According to r2SCAN+D4, Y2ScC2 (P-3m1) has a formation energy of -0.45 eV per atom.

According to r2SCAN+rVV10, a monoclinic Cd3SiAs3(10-1) slab (P2/c) has a surface energy of 0.59 J/m².

According to r2SCAN, trigonal CaGa2Al2Ti5N10 (P3m1) has a formation energy of -1.52 eV per atom.

According to HSE06, monoclinic CoGaO3 (C2/m) has a calculated least direct gap of 3.61 eV and a calculated band gap with spin-orbit coupling of 3.51 eV.

According to r2SCAN, orthorhombic Ba5Ca2Rh3 (Cmc21) has a shear modulus of 11 GPa and a Young's modulus of 29 GPa.

According to r2SCAN, MnCoRhGa (F-43m) has a magnetic moment of 0.00 μB per atom. Experimentally, MnCoRhGa (alloy, Fm-3m) has a saturation moment per atom of 0.8475 μB (5 K, SQUID magnetometry).

According to r2SCAN+U, tetragonal BeTi2B2O8 (I-42m) has a bulk modulus of 237 GPa.

According to HSE06 with spin-orbit coupling, cubic PtGeTe (P213) has an excess of the least direct gap over the band gap by HSE06 with spin-orbit coupling of 0.31 eV and a narrowing of HSE06's band gap by spin-orbit coupling of -0.01 eV.

According to r2SCAN, a tetragonal CdIn(211) slab (I41/a) has a surface energy of 0.44 J/m².

According to HSE06+D3, tetragonal Li2HgSiTe4 (I-42m) has a calculated least direct gap of 1.73 eV, a density of 5.54 g/cm³ and an energy above competing phases of 23 meV/atom.

According to r2SCAN+D4, orthorhombic mercury(II) metavanadate (Cmce) has a density of 5.17 g/cm³ and an energy above competing phases of 28 meV/atom.

According to r2SCAN, from the Fermi surface, Heusler LiPd2Ga (Fm-3m) has a mean plasma frequency of 6.98 eV.